monoclinic Ca2BO3Cl (P21/c) by r2SCAN => average Bader charge of Ca 1.62 e, average Bader charge of B 2.40 e, average Bader charge of O -1.60 e, average Bader charge of Cl -0.83 e
paramontroseite VO2 by r2SCAN+U => log-log slope of magnetic moment versus volume 0.16, bulk modulus under hydrostatic loading 89.8 GPa [experimental value: VO2 (monoclinic M1, P21/c): bulk modulus 194 GPa (single crystal, 300 K, single-crystal XRD equation of state)]
hexagonal PdMoP2 (P63/mmc) by r2SCAN => volume-normalized absorption cross section of a small nanosphere in water (400–700 nm) 11 μm²/μm³, volume-normalized absorption cross section of a small nanosphere in water (700–1350 nm) 4.9 μm²/μm³
tetragonal PdRh2YB (P4/mmm) by r2SCAN => Y 4d contribution to N(EF) in states per eV per Y atom 0.014, Rh 4d contribution to N(EF) in states per eV per Rh atom 0.044, Pd 4d contribution to N(EF) in states per eV per Pd atom 0.024, B 2p contribution to N(EF) in states per eV per B atom 0.054
tetragonal Cu2Mg2La (I4/mmm) by r2SCAN => ε2^inter(0.5 eV) 92, ε2^inter(0.75 eV) 44, ε2^inter(1 eV) 26, ε2^inter(1.25 eV) 20, ε2^inter(1.5 eV) 14, ε2^inter(2 eV) 13
RbTl2RuF6 (Pmmn) by r2SCAN => net spin moment 0.00 μB/atom
orthorhombic AgIrLa2 (Pnma) by r2SCAN => unscreened Drude plasma frequency ħω_p 2.37 eV, smallest principal value of unscreened ħω_p 2.13 eV, ħω of the lowest plasmon 11.23 eV, solar absorptance αs (opaque) 46 %, light transmittance τv of a 10 nm layer 27 %, spectral extent of optical hyperbolicity 0.00 eV
tetragonal Pd11Zr9 (I4/m) by r2SCAN => ε2^inter(0.5 eV) 97, ε2^inter(0.75 eV) 55, ε2^inter(1 eV) 40, ε2^inter(1.25 eV) 28, ε2^inter(1.5 eV) 20, ε2^inter(2 eV) 14
MoGa12 (Im-3m) by r2SCAN => G 58.3 GPa, modulus of elasticity in tension 142 GPa, lateral contraction ratio ν 0.22, calculated density 6.73 g/cm3, bulk modulus under hydrostatic loading 84.7 GPa, universal anisotropy index (5G_V/GR + KV/KR − 6) 0.02
cubic ZrAg2TeO6 (Fm-3m) by r2SCAN => valence-band separation Ev1 − Ev2 0.00 eV
monoclinic NbSnO4 (Cm) by HSE06 => computed band gap 1.90 eV
monoclinic VPbCsO4 (P21/m) by r2SCAN + SOC => valence-band spin splitting Δv 0.00 meV, valence-band linear Rashba/Dresselhaus spin-splitting coefficient 0.00 eV Å, spin-splitting energy ΔE (CB) 0.00 meV, CB spin-splitting coefficient α 0.00 eV Å
Mg2Ni3Sn (P63/mmc) by r2SCAN => formation energy -0.22 eV per atom
monoclinic TaGaBr6 (C2/m) by r2SCAN+rVV10 => electron effective mass at 2° from [101] 0.27 m₀, electron effective mass along b 3.8 m₀, electron effective mass at 4° from [10−1] 4.5 m₀
triclinic C10H17ON (P1) by r2SCAN+rVV10 => computed band gap 5.68 eV
orthorhombic BiSr2BaNa3As2 (Amm2) by r2SCAN+rVV10 => computed band gap 1.12 eV
monoclinic NH5GaBP2O9 (P21/c) by r2SCAN => distance between the nearest hydrogen and oxygen atoms 0.96 Å, distance between the nearest nitrogen and hydrogen atoms 1.02 Å, distance between the nearest boron and oxygen atoms 1.46 Å, distance between the nearest phosphorus and oxygen atoms 1.51 Å, distance between the nearest gallium and oxygen atoms 1.92 Å
Tl3Bi3US8 (R-3m) by r2SCAN+rVV10 => mn* parallel to the (001) plane 0.25 m₀, electron effective mass along c 0.22 m₀
tetragonal SnSrLi2S4 (I-42m) by r2SCAN => G 21.8 GPa, modulus of elasticity in tension 55.7 GPa, lateral contraction ratio ν 0.28, calculated density 3.23 g/cm3, bulk modulus under hydrostatic loading 39.8 GPa, universal anisotropy index (5G_V/GR + KV/KR − 6) 0.40 [experimental value: density 3.296 g/cm³ (tetragonal, calculated from X-ray cell)]
tetragonal AgRuBa2N (P4/mmm) by r2SCAN+rVV10 => formation energy -0.39 eV per atom
Mg2Ir5SnB2 (P4/mbm) by r2SCAN => volume-normalized absorption cross section of a small nanosphere in water (400–700 nm) 14 μm²/μm³, volume-normalized absorption cross section of a small nanosphere in water (700–1350 nm) 6.9 μm²/μm³
cubic Ir4Cu3O12 (Im-3) by r2SCAN => computed band gap 0.00 eV
monoclinic Ba6TeSe3S2 (C2/m) by r2SCAN+rVV10 => C11 88.7 GPa, C12 14.8 GPa, C13 17.0 GPa, C22 70.1 GPa, C23 36.6 GPa, C33 67.3 GPa
FrGdS2 (R-3m) by r2SCAN+rVV10 => n(Gd 5d) per atom summed over filled states 1.7, n(Gd 4f) per atom summed over filled states 7.1, occupied Gd 4f band centre relative to the VBM -3.74 eV, n(S 3p) per atom summed over filled states 4.9, occupied S 3p band centre relative to the VBM -1.27 eV
tetragonal Al2GaZnYb (I4mm) by r2SCAN => unscreened Drude plasma frequency ħω_p 3.97 eV, smallest principal value of unscreened ħω_p 2.64 eV, ħω of the lowest plasmon 14.06 eV, solar absorptance αs (opaque) 41 %, light transmittance τv of a 10 nm layer 16 %, spectral extent of optical hyperbolicity 0.00 eV
triclinic Bi4Hg3Sb2 (P-1), 121Sb nuclear gamma resonance (NGR) spectrum by r2SCAN+rVV10 => average isomer shift relative to InSb -2.33 mm/s
monoclinic HgNO3 (P21) by r2SCAN+rVV10 => n(Hg 5d) per atom summed over filled states 9.9, occupied Hg 5d band centre relative to the VBM -4.68 eV, n(N 2p) per atom summed over filled states 1.8, occupied N 2p band centre relative to the VBM -7.92 eV, n(O 2p) per atom summed over filled states 4.5, occupied O 2p band centre relative to the VBM -3.37 eV
monoclinic Sn2AlBa2 (C2/m) by r2SCAN => resistivity–mean free path product along the worst axis 175 ×10⁻¹⁶ Ω m²
hexagonal Ni6ScP4 (P-6m2) by r2SCAN => volume-normalized absorption cross section of a small nanosphere in water (400–700 nm) 15 μm²/μm³, volume-normalized absorption cross section of a small nanosphere in water (700–1350 nm) 6.9 μm²/μm³
Li4RhO4 (P-1) by r2SCAN => average Bader charge of Li 0.89 e, average Bader charge of Rh 1.56 e, average Bader charge of O -1.28 e
tetragonal Ru2Sc3Ge (P4/mmm) by r2SCAN (remark: metallic, and in good metals electrons carry most of the heat) => Pugh's ductility index (B/G) 2.06, longitudinal acoustic velocity 5.71 km s⁻¹, shear-wave speed cs 3.10 km s⁻¹, vm 3.46 km s⁻¹, Debye characteristic temperature 401 K, minimum lattice thermal conductivity κ_min 1.0 W/mK
half-Heusler BiNiMg by r2SCAN => reflectance trough wavelength 600 nm, reflectivity at the dip 16 %